First-principles data

Calculations on bayerite (H3AlO3) (-3% (100) biaxial strain, out-of-plane dimension fixed) with PBE+D3(BJ) yield an electron effective mass m* of 0.44 mₑ.

With PBE, we obtain for ZrSi3O8 in P3, no. 143 (ε_[0001] = +0.8%, uniaxial) a mean atomic volume of 19 Å³/atom.

Calculations on wurtzite cadmium(II) oxide with PBEsol yield a mean atomic volume of 16 Å³/atom. Experiment gives CdO (Fm-3m) a volume of 12.94 Å³/atom (diffraction).

With WC, we obtain for tetra-auricupride (AuCu) (remark: doubtful) a Fermi-surface average of v_F of 10.82 10⁵ m/s.

With PBE0@PBE, we obtain for InAlAsP in Pmm2, no. 25 (ε_[100] = +1%, uniaxial) a calculated band gap E_g of 2.3 eV.

With r2SCAN, we obtain for potassium magnesium scandium nitride (KMgScN2) in P-4m2, no. 115 a mean atomic volume of 19 Å³/atom.

Calculations on intermetallic NaZnGa8 in C2/m, no. 12 with rVV10 (remark: doubtful: it includes the strain energy of another functional's geometry) yield an E_f of 0.0 eV atom⁻¹.

With PBE, we obtain for Au4In3Sn in Pmm2 a unit-cell edge length a of 3.834 Å, a cell parameter along the b axis of 4.321 Å, a lattice constant c of 10.68 Å, a theoretical density of 11.74 g cm⁻³, an average nearest-neighbor distance of 2.835 Å and a shortest Sn–neighbor distance in the first coordination shell of 2.838 Å.

With PBE, we obtain for gold antimonide (Au2Sb) in P4/nmm, no. 129 (with the lattice vectors of Cu2Sb) a density of states within about 0.2 eV of the Fermi energy of 0.295 states/eV per atom.

With PBE+U, we obtain for rubidium cadmium nickel fluoride (Rb4CdNi3F12) in R-3m, no. 166 a magnetic moment per atom of 0.3 μ_B/atom.

Calculations on WSTe in R3m, no. 160 with rVV10 yield an E_f of -0.4 eV atom⁻¹.

Calculations on Au2PbP2 in Cmcm (+1.5% biaxial strain in the (001) plane) with PET-OMAD-S (machine-learned potential) yield an energy relative to the unstrained structure of 4.470 meV per atom and a mean biaxial stress (tension positive) of 2.325 GPa.

With SevenNet-0 (machine-learned potential), we obtain for NbCoCu in Imma (-2.4% uniaxial strain along [001]) a mean atomic volume of 13 Å³/atom.

Calculations on AsTaS4 in Cmmm with PBEsol yield a mean atomic volume of 21 Å³/atom.

Calculations on fcc nickel with PBE yield a bulk modulus K of 200 GPa. When Ni (Fm-3m) is measured, the bulk modulus is 187.6 GPa (0 K).

Calculations on CdZn3S2Se2 in P3m1, no. 156 with PBE yield a hole effective mass (harmonic mean over directions) of 0.292 mₑ.

Calculations on magnesium zinc oxide (Mg3Zn4O7) in R3m, no. 160 (R3m ordering, 29% unlike pairs) with SevenNet-l3i5 (machine-learned potential) yield a G_Hill of 42.12 GPa, a Hill Young's modulus E_H of 113.5 GPa, a stiffness matrix element C11 of 200.5 GPa, a stiffness matrix element C12 of 95.17 GPa, a stiffness matrix element C13 of 77.93 GPa and a stiffness matrix element C33 of 214.8 GPa.

Calculations on iron cobalt platinum boride (FeCoPt2B4) in Pm, no. 6 with r2SCAN (remark: doubtful: the average over energy may be far from the value at the Fermi level itself, and can even change the other way) yield a density of states within about 0.2 eV of the Fermi energy of 0.215 states/eV per atom.

With r2SCAN, we obtain for Ba3P2O8 in R-3m, no. 166 (remark: doubtful: it includes the strain energy of another functional's geometry) an E_f of -3.2 eV atom⁻¹. As measured, it has a formation enthalpy of -992 kcal/mol (298 K).

With TPSS, we obtain for intermetallic Fe3Pd2 in Fmmm, no. 69 (with the lattice vectors of Fe3Co2) a calculated band gap E_g of 0.0 eV.

Calculations on barium strontium mercury arsenide (BaSrHgAs2) in P3m1, no. 156 (ε_[1-100] = +1.5%, uniaxial) with PBEsol (remark: doubtful) yield a density of states within about 0.2 eV of the Fermi energy of 0.110 states/eV per atom.

With vdW-DF-cx, we obtain for barium calcium tin oxide (BaCa2Sn3O9) in P4/mmm, no. 123 (with the lattice vectors of BaSr2Sn3O9) a calculated minimum vertical band gap of 1.664 eV.

Calculations on intermetallic RuRhAl2 in P2/m, no. 10 (P4/mmm-ordered) with PBEsol (remark: doubtful) yield a density of states within about 0.4 eV of the Fermi energy of 0.404 states/eV per atom.

With r²SCAN+rVV10, we obtain for WNbSe2Te2 in P3m1, no. 156 (remark: doubtful: the average over energy may be far from the value at the Fermi level itself, and can even change the other way) a density of states within about 0.2 eV of the Fermi energy of 0.534 states/eV per atom.

With rev-vdW-DF2, we obtain for SnGe3Se4 in Pm (-1.2% uniaxial strain along [010]) a hole effective mass (harmonic mean over directions) of 0.323 mₑ, an energy relative to the unstrained structure of 0.565 meV per atom and a uniaxial tensile stress (negative in compression) of -0.613 GPa.

Calculations on intermetallic PrMnGa3 in P4/mmm, no. 123 with PBE yield an E_f of -0.4 eV atom⁻¹.

With SevenNet-0 (machine-learned potential), we obtain for SrCaTi2O6 in P4/mmm an E_f of -3.2 eV atom⁻¹.

Calculations on rubidium platinum carbide (Rb2PtC2) in P-3m1, no. 164 (with the lattice vectors of K2PtC2) with PBE yield an average nearest-neighbor distance of 2.125 Å and a Rb-site bond length averaged over the 3 nearest neighbours of 3.054 Å.

With PET-OMAD-S (machine-learned potential), we obtain for intermetallic TiW in Cmmm, no. 65 (remark: without LO-TO splitting) a top zone-centre optical mode of 235 1/cm.

With MACE-MPA-0 (machine-learned potential), we obtain for Hg3STe2 in I-4m2 a bulk modulus K of 38 GPa.

With PBE0, we obtain for Ga4PAs3 in Pc (+1% biaxial strain in the (010) plane) a calculated band gap E_g of 2.2 eV. As measured, Ga4PAs3 (alloy, F-43m) has a band gap of 1.72 eV (film, photoluminescence).

Calculations on intermetallic Au5Ag2 in R-3m, no. 166 (-0.75% isotropic strain within the (0001) plane) with PBEsol yield a density of states within about 0.2 eV of the Fermi energy of 0.284 states/eV per atom.